## WGeSi (space group Cmcm, #63), +2% biaxial strain in the (010) plane
WC results
remark: doubtful
density of states within about 0.2 eV of the Fermi energy: 0.151 states/eV per atom

## TiHfCN (space group P4/mmm), +1.6% uniaxial strain along [001]
r2SCAN results
density of states within about 0.2 eV of the Fermi energy: 0.303 states/eV per atom
average Fermi velocity: 6.562 10⁵ m/s
strain energy per atom: 4.709 meV/atom
applied uniaxial stress (σ > 0 for tension): 8.171 GPa

## Cu6ZnBi (space group Pmm2)
AM05 results
density of states within about 0.2 eV of the Fermi energy: 0.271 states/eV per atom

## Nb₂CoAlS₂ (space group Pm, #6), -1.5% uniaxial strain along [100], other dimensions held
PBE results
density of states within about 0.2 eV of the Fermi energy: 0.376 states/eV per atom
strain energy per atom: 3.174 meV/atom
applied uniaxial stress (σ > 0 for tension): -4.429 GPa

## MoRuSi (space group F4̄3m, #216)
PBE results
remark: doubtful
density of states within about 0.2 eV of the Fermi energy: 0.130 states/eV per atom

## AlCu (space group Pm-3m), started as P4/mmm
r2SCAN results
density of states within about 0.2 eV of the Fermi energy: 0.290 states/eV per atom
average Fermi velocity: 9.108 10⁵ m/s
energy relative to the CsCl-type phase: 0.00 meV/atom

## Co₉Cu (space group Amm2, #38)
PBEsol results
density of states within about 0.2 eV of the Fermi energy: 0.808 states/eV per atom
spin polarisation in the vicinity of the Fermi level: -59.90 %
largest single-site spin moment (m_max): 1.624 μ_B

## HfMoPt8 (space group P-1), +2.4% uniaxial strain along [001], other dimensions held
vdW-DF results
density of states within about 0.2 eV of the Fermi energy: 1.101 states/eV per atom
strain energy per atom: 9.015 meV/atom
applied uniaxial stress (σ > 0 for tension): 7.035 GPa

## CoPd (space group R3̄m, #166)
PBE results
density of states within about 0.2 eV of the Fermi energy: 1.164 states/eV per atom
average Fermi velocity: 3.390 10⁵ m/s
spin polarisation in the vicinity of the Fermi level: -75.60 %
largest single-site spin moment (m_max): 1.924 μ_B
expt.: Co0.5Pd0.5 (alloy, Fm-3m): ordered moment 1.97 μB (for Co, magnetic diffuse neutron scattering)

## HfZr2CrN4 (space group P4mm)
BLYP results
remark: not the ground state
density of states within about 0.2 eV of the Fermi energy: 0.359 states/eV per atom
spin polarisation in the vicinity of the Fermi level: 11.78 %
largest single-site spin moment (m_max): 2.432 μ_B

## VSn2S5Se (space group P3m1), -2.4% uniaxial strain along [1-100], other dimensions held
rev-vdW-DF2 results
density of states within about 0.2 eV of the Fermi energy: 0.207 states/eV per atom
spin polarisation in the vicinity of the Fermi level: 89.20 %
largest single-site spin moment (m_max): 1.144 μ_B
strain energy per atom: 5.132 meV/atom
applied uniaxial stress (σ > 0 for tension): -3.131 GPa

## Rb₂AgMnF₆ (space group Fm3̄m, #225), +1.6% uniaxial strain along [111]
optB86b-vdW results
density of states within about 0.2 eV of the Fermi energy: 0.221 states/eV per atom
spin polarisation in the vicinity of the Fermi level: 100 %
largest single-site spin moment (m_max): 3.717 μ_B